First-principles data

IrRu7 in Fm-3m by OFR2 → electronic density of states near the Fermi level (within about 0.2 eV) 0.980 states/eV per atom
Pt10SnPb in Pmmm by DFT (r2SCAN) → bulk modulus B 221 GPa
AgCuHgGeTe4 in I-4 by optPBE-vdW → volume per atom 31.9 Å³ per atom
Fe3Pt4Al in Pmmm by PET-OMat-S (machine-learned potential) → volume per atom 13.4 Å³ per atom
strontium trisulfide (SrS3) in Aea2, (001) in-plane biaxial strain of -2.4% by SevenNet-l3i5 (machine-learned potential) (remark: doubtful: it relaxed to a cell whose proportions differ from the given one's by over 8%) → strain energy 3.524 meV/atom, half-trace of the in-plane stress tensor (compression negative) -0.840 GPa
HfMnPd6 in P4/mmm by DFT-PBEsol → length of lattice vector a 3.909 Å, unit-cell parameter c 7.794 Å, crystal density 12.16 g/cm^3, average nearest-neighbor distance 2.747 Å
Ba3ZrTi2O9 in Amm2, +1% biaxial strain in the (001) plane, other dimensions held by GW (G₀W₀@r2SCAN) → theoretical band gap E_g 3.63 eV
TiFe2Ga in Fm-3m by DFT-PBEsol → volume per atom 11.9 Å³ per atom [experimental value: volume 12.54 Å³/atom (diffraction)]
C2H4FNS in P-1, at 2 gigapascals by r2SCAN+D3(BJ) → volume per atom 9.7 Å³ per atom
SrPbSi in Pnma by MACE-MPA-0 (machine-learned potential) → E_f -0.21 eV atom⁻¹
MgHg3Se4 in C2/m by DFT-PBEsol → volume per atom 23.3 Å³ per atom
Pt2Ni3Al5 in C2/m, -1.5% biaxial strain in the (001) plane by PET-OMAD-S (machine-learned potential) → volume per atom 12.6 Å³ per atom
La2RhPt3Sn4 in P-4m2, at 4 gigapascals by LAK → theoretical band gap E_g 0.00 eV
α-carbon tetrafluoride, at 8 gigapascals by HSE06+BSE → E_B of the lowest-lying direct exciton 3.425 eV, lowest bright exciton energy 10.41 eV, refractive index n at 589 nm with electron-hole interaction 1.427
MgTaRh2 in P4/mmm by PBEsol+DMFT → max. long-lived d moment (PM state) 0.071 Bohr magnetons, maximum equal-time d-shell moment 1.161 Bohr magnetons, quasiparticle mass enhancement 1.063
ZnCu2Ag in P4/mmm by PET-OMat-S (machine-learned potential) → bulk modulus B 115 GPa